Calculated properties

| compound | symmetry | theory | result | observed |
|---|---|---|---|---|
| intermetallic TiTaNbIr | F-43m, no. 216 | mBEEF | V/N 15.7 A^3/atom | - |
| SiGe2S6 | Fdd2 | DFT-PBEsol | maximum zone-centre vibrational frequency of the computational cell 537.5 cm^-1; ΔE_mix vs. Fdd2 GeS2 and Fdd2 SiS2 1.752 meV/atom | - |
| intermetallic Sr4Zn | I4/mmm, no. 139 | DFT-PBEsol | lattice constant a 3.966 Å; cell parameter along the c axis 26.59 Å; mass per unit volume 3.303 g/cm^3; average nearest-neighbor distance ⟨dNN⟩ 3.595 Å | - |
| HfPtSi (hafnium platinum silicide) | Pnma, no. 62 | PET-OMAD-S (machine-learned potential) | V/N 15.8 A^3/atom | volume 15.91 Å³/atom (diffraction) |